r2SCAN run on orthorhombic ZrSnS3Se in #31, neutral point defect Zr_i, 24-atom cell, from the pure elements (remark: doubtful: it includes the strain energy of another functional's geometry) finished: defect formation enthalpy ΔH_f = -3.57 eV
HSE03 run on tetragonal VHfTaC3 in #107, (110) surface plane, 4.4 Å film finished: theoretical energy band gap = 0.00 eV
HSE03 run on orthorhombic RbInPo in #63, (110) surface plane, 8.9 Å film finished: theoretical energy band gap = 0.57 eV
r2SCAN run on monoclinic Ga4NP2As in #8, point defect Si_P (site 2 of 4), 1 in 12 finished: theoretical E_LUMO − E_HOMO = 0.000 eV
r2SCAN run on Pt2Si3 in P63/mmc, Rh substituting for Pt, 25% Rh finished: DOS near E_F (about ±0.4 eV) = 0.256 states/eV per atom
HSE06 run on orthorhombic CrB4 in #71 finished: θ_D from the mean sound velocity = 1367 K
EAM (force field) run on hexagonal CoNi in #187, (11-20) surface plane, 7.4 Å film finished: E_surf = 2.15 J m-2
LDA run on Y3PdAg2 in P4/mmm finished: DOS near E_F (about ±0.4 eV) = 0.765 states/eV per atom
OFR2 run on monoclinic UCuO4 in #14, (010) surface plane, 9.9 Å film (remark: doubtful: it includes the strain energy of another functional's geometry) finished: E_surf = 0.98 J m-2
r2SCAN run on CsIrS2 in P63/mmc, (11-20) surface, 3.8 Å film finished: mean nearest-neighbour distance = 2.562 Å, separation of the film's two opposite outermost atomic planes = 3.408 Å, smallest interatomic separation = 2.266 Å
HSE12s run on V2Sn3Se10 in C2/m finished: largest atomic spin magnetic moment = 1.883 μ_B
sX-LDA run on tetragonal Na4InBr5 in #87, (100) surface plane, 9.6 Å film finished: valence band maximum below the vacuum level = 5.42 eV
r2SCAN run on tetragonal La2Co3RuGe4 in #115, neutral point defect Vac_Ge (next to 2 Co and 2 Ru), 30-atom cell finished: DOS near E_F (about ±0.4 eV) = 0.649 states/eV per atom, near-E_F spin polarization = 4.54 %, largest atomic spin magnetic moment = 1.078 μ_B
PBEsol run on rhombohedral Ti3TaNb3C7 in #160 finished: DOS near E_F (about ±0.4 eV) = 0.302 states/eV per atom
PET-OMat-S (machine-learned potential) run on rhombohedral Ti2Pt3Cu3 in #155, (10-10) surface plane, 8.1 Å film finished: E_surf = 1.75 J m-2
r2SCAN run on LiVF6 in C2/m finished: theoretical E_g^dir = 3.430 eV
r2SCAN run on cubic Ni in #225, point defect Nb_Ni, 1 in 27 (remark: doubtful) finished: total spin magnetic moment of the cell = 16.88 μ_B
HSE06 run on Ba8Au2P in C2/m, (110) surface, 15.9 Å film (remark: doubtful: it includes the strain energy of another functional's geometry) finished: E_surf = 0.35 J m-2
rSCAN run on AlB2-type ScB2, point defect C_B, 1 in 16 (remark: doubtful: it includes the strain energy of another functional's geometry) finished: substitutional energy = 0.50 eV
HSE06 run on tetragonal MnFeAl2 in #119 finished: magnetic moment per atom = 1.41 μ_B/atom; vs experiment: MnFeAl2 (alloy, Pm-3m): saturation moment per atom = 0.44 μB (2 K, SQUID)
HSE06 run on tetragonal LuBi2O4At in #123, point defect Sn_Bi, 1 in 8 finished: theoretical largest gap near E_F = 0.994 eV, theoretical E_LUMO − E_HOMO = 0.000 eV
r2SCAN run on polar orthorhombic HfO2 in #29, (110) surface plane, 7.2 Å film finished: valence band maximum below the vacuum level = 6.04 eV
PBEsol run on NaLiZnTe2 in P3m1, (11-20) surface, 13.3 Å film finished: valence band maximum below the vacuum level = 4.83 eV
HISS run on CdZnO2 in Pna21 finished: theoretical E_g^dir = 2.438 eV
r²SCAN+rVV10 run on cubic BeCd3Se4 in #215, point defect Tl_Cd, 1 in 12 finished: substitutional energy = 1.57 eV
BEEF-vdW run on TiWCoRu5Al4 in Pmm2 finished: magnetic moment per atom = 0.01 μ_B/atom
r2SCAN run on tetragonal Rb2Sc2Bi2Se in #139, neutral point defect Vac_Se, 35-atom cell finished: average nearest-neighbor outward relaxation at the defect site = -0.107 Å, maximum host-atom displacement = 0.107 Å
r2SCAN run on Ag2ZnSiO4 in Pc, Ru substituting for Ag (site 2 of 2), 25% Ru finished: total spin magnetic moment of the cell = 3 μ_B
SOGGA run on YAgSn, (10-10)-cut slab, about 8 Å thick, with Cd for the outermost Ag finished: DOS near E_F (about ±0.2 eV) = 0.756 states/eV per atom
PBEsol run on tetragonal HfCuSi2 in #129, (100) surface plane, 7.3 Å film finished: E_surf = 2.20 J m-2
HSE03 run on tetragonal ordered Cd0.2Zn0.8O in #82, (100) surface plane, 11.0 Å film (remark: doubtful: it includes the strain energy of another functional's geometry) finished: E_surf = 1.45 J m-2
PBEsol+D3(BJ) run on tetragonal AgZn2AlSe4 in #121, (100) surface plane, 14.4 Å film finished: electron affinity χ = 4.90 eV